[PBE] GaS, ultrathin sheet, +1.2% in-plane biaxial strain: lowest q = 0 optical phonon frequency ν_opt (minus sign if imaginary) = 68.85 cm⁻¹
[PBE] WNbIrPt [Pmm2, #25], with the lattice vectors of WMoIrPt: calculated band gap Eg = 0.00 eV
[optB88-vdW] CuTaS3 [Pnma, #62], +2% (001) biaxial strain: directionally averaged hole effective mass (harmonic mean) = 1.272 m_e
[HSEsol] LaCuMo2O6 [P4/mmm, #123]: calculated band gap Eg = 0.00 eV
[revPBE] Li4AgAlSn2 [C2/m]: V/N = 20.4 Å^3/atom
[PBE] SnSb [P4/mmm]: V/N = 29.7 Å^3/atom; vs experiment: SnSb (Fm-3m): volume = 28.79 Å³/atom (diffraction)
[LDA] TiMoS2Se2 [P3m1, #156]: V/N = 18.7 Å^3/atom
[rev-vdW-DF2] MnPS3 [C2/m]: V/N = 19.9 Å^3/atom
[optB88-vdW] AuCuSn8 [C222, #21], -1% strain applied along the [100] axis (remark: doubtful): density of states N(E) averaged over approximately EF ± 0.2 eV = 0.499 states/eV per atom
[r2SCAN] Tl [Im-3m]: bulk modulus B0 = 33 GPa; vs experiment: Tl (P63/mmc): bulk modulus = 35.9 GPa (300 K)
[PBEsol] Al2PAs [P3m1, #156], -1% strain applied along the [0001] axis (remark: without LO-TO splitting): maximum zone-center phonon frequency (no LO-TO splitting) = 418 cm⁻¹
[MACE-MPA-0+D3(BJ) (machine-learned potential)] HgZnSe2 [P3m1, #156], [11-20]–[1-100] shear strain: +1.5%: strain energy per atom = 0.231 meV/atom, shearing stress = 0.192 GPa
[PBEsol] YFe2 [P63/mmc, #194], spin-unpolarized: V/N = 14.6 Å^3/atom
[PET-OMat-S (machine-learned potential)] Ni2TiO4 [Fd-3m]: lowest q = 0 optical phonon frequency ν_opt (minus sign if imaginary) = 152.6 cm⁻¹
[PBEsol] YScGaN3 [P3m1, #156], -2.4% (0001) biaxial strain: V/N = 11.2 Å^3/atom
[r2SCAN] AgIn2 [Fm-3m]: lowest q = 0 optical phonon frequency ν_opt (minus sign if imaginary) = 103.5 cm⁻¹
[HSE06] Mg3PAs [Cmme, #67], +2.4% strain applied along the [001] axis: calculated direct gap Eg,dir = 1.215 eV
[r2SCAN] SbSeS [C2/m, #12]: calculated direct gap Eg,dir = 1.131 eV
[PBE] La2TiFeO6 [P4/mmm, #123]: density = 6.502 g/cm3, ⟨dNN⟩ = 2.100 Å, a-axis lattice constant = 3.909 Å, lattice constant c = 7.981 Å, Fe-site bond length averaged over the 6 nearest neighbours = 1.987 Å
[MACE-MPA-0 (machine-learned potential)] NiPb3P4 [I-42m, #121], +1% (100) biaxial strain: V/N = 26.1 Å^3/atom
[PBEsol] RhPt2Ni [P3m1, #156]: density of states N(E) averaged over approximately EF ± 0.2 eV = 1.687 states/eV per atom, average Fermi velocity = 2.894 10⁵ m/s, spin polarization near the Fermi level = -25.74 %, largest local spin magnetic moment μ_spin = 0.840 Bohr magnetons
[PBE+U] LiNi2BiO4 [C2/m, #12]: net magnetic moment μ = 0.25 μ_B/atom
[PET-MAD-S 1.6 (machine-learned potential)] HfTiMo2C4 [C2/m, #12], -1% strain applied along the [010] axis: strain energy per atom = 1.249 meV/atom, σ_uniaxial (tensile > 0) = -3.622 GPa
[HSE06] S [P3121, #152]: calculated band gap Eg = 2.94 eV; vs experiment: S (native sulfur, Fddd): band gap = 2.6 eV (approximate)
[PBEsol] RuNiAl2 [P4/mmm, #123], [100]–[001] shear strain: +3% (remark: without LO-TO splitting): maximum zone-center phonon frequency (no LO-TO splitting) = 388 cm⁻¹
[rev-vdW-DF2] PbSe [Pm-3m]: a-axis lattice constant = 3.750 Å, density = 9.014 g/cm3, ⟨dNN⟩ = 3.247 Å, minimum distance from Pb to any other atom = 3.247 Å; vs experiment: PbSe (Fm-3m): density = 8.1 g/cm³ (300 K)
[rVV10] 6H-CdI2 [P3m1, #156]: density = 5.549 g/cm3, ⟨dNN⟩ = 3.043 Å, a-axis lattice constant = 4.311 Å, lattice constant c = 20.42 Å, minimum distance from Cd to any other atom = 3.042 Å; vs experiment: CdI2 (α (C6), P-3m1): density = 5.67 g/cm³
[HSE06@PBE] SbI3, sheet, +0.8% biaxial strain in its plane: calculated band gap Eg = 2.82 eV
[HSE06] La2CoSnO6 [Fm-3m, #225], external pressure of 10 GPa: calculated band gap Eg = 0.00 eV
[PET-OMAD-S (machine-learned potential)] CaMgZn4As4 [P2/m]: lowest q = 0 optical phonon frequency ν_opt (minus sign if imaginary) = 60.72 cm⁻¹
[SevenNet-0 (machine-learned potential)] TiTa [Cmmm], +3% biaxial strain in the (001) plane, other dimensions held (remark: without LO-TO splitting): maximum zone-center phonon frequency (no LO-TO splitting) = 120 cm⁻¹
[r2SCAN] Hf2Ta3NbC6 [Pm, #6], (001) biaxial strain, ε∥ = -3%, ε⊥ = 0: density of states N(E) averaged over approximately EF ± 0.4 eV = 0.260 states/eV per atom, strain energy per atom = 51.20 meV/atom, mean in-plane stress σ∥ (positive = tensile) = -25.15 GPa